Computed values

Task: estimate the GGA-PBEsol result for lonsdaleite germanium (+4.5% shear strain between [0001] and [11-20]).
Answer: calculated band gap 0.00 eV

Task: estimate the r²SCAN result for epsilon-Bi2O3 in Pccn (+1.5% biaxial strain in the (100) plane).
Answer: calculated band gap 2.77 eV
Measurements on unstrained Bi2O3 (α) find a band gap of 2.85 eV (indirect).

Q: What does BEEF-vdW give for GaRu2Sc in Fm-3m?
A: The calculated band gap is 0.00 eV.

Task: estimate the GGA-PBEsol result for Ba2In2O5 in P21/c (on the lattice of Ba2Bi2O5).
Answer: calculated band gap 0.94 eV
As measured, Ba2In2O5 (Ima2) has an optical gap of 2.94 eV (at an unstated temperature, by diffuse reflectance spectroscopy, on a polycrystal).

Task: estimate the optB88-vdW result for CuAu2FrSe2 in C2/m (+2% uniaxial strain along [010]).
Answer: calculated band gap 1.33 eV

Q: What does HSE give for ordered Mg0.5Cd0.5Se in I-42d?
A: The calculated band gap is 2.50 eV.

Task: estimate the r²SCAN+D3(BJ) result for K4FrBr5 in Immm.
Answer: calculated band gap 4.69 eV

Q: What does HSE give for La2TiNbGe2 in P-4m2 (+2% biaxial strain in the (001) plane)?
A: The calculated band gap is 0.00 eV.

Q: What does HSEsol give for Pd2AuAgSr2Si4 in C222?
A: The calculated band gap is 0.00 eV.

Task: estimate the HSE result for RbMoTeO6 in P312 (+0.5% uniaxial strain along [0001]).
Answer: calculated band gap 0.00 eV

Task: estimate the HSE result for InGa2AsSb2 in P3m1.
Answer: calculated band gap 0.00 eV

Task: estimate the r²SCAN result for stannite-type SnHgCu2S4 (+2% uniaxial strain along [110]).
Answer: calculated band gap 0.00 eV
Experimentally, unstrained SnHgCu2S4 (I-42m) has a band gap of 0.9 eV (powder, diffuse reflectance).

Task: estimate the r²SCAN+rVV10 result for L12 Rh3Ta in Pm-3m (-2.4% uniaxial strain along [001]).
Answer: calculated band gap 0.00 eV

Q: What does GGA-PBEsol give for Zn3BeSe4 in P-43m?
A: The calculated band gap is 1.85 eV.

Task: estimate the rev-vdW-DF2 result for ZnLi2SiS4 in Pmn2_1.
Answer: calculated band gap 2.80 eV
Experimentally, ZnLi2SiS4 (orthorhombic) has a band gap of 3.9 eV.

Task: estimate the HSE result for Ga4Ti2Lu in I4/mmm (+2.4% uniaxial strain along [001]).
Answer: calculated band gap 0.00 eV